Simulation summary

Calculations on ThSnF6 [P21, No. 4] with r2SCAN+rVV10 yield a volume of 14.0 Å³ per atom.

Calculations on K2Cd2O3 [P21/c, No. 14] with r2SCAN+rVV10 yield a volume of 17.9 Å³ per atom. Measurements on it find a volume of 18.24 Å³/atom (diffraction).